DFT results

scheelite-type BaO4W, initially I41/a | r²SCAN | bulk modulus 64 GPa [measured: bulk modulus = 57 GPa (scheelite, powder x-ray diffraction under pressure)]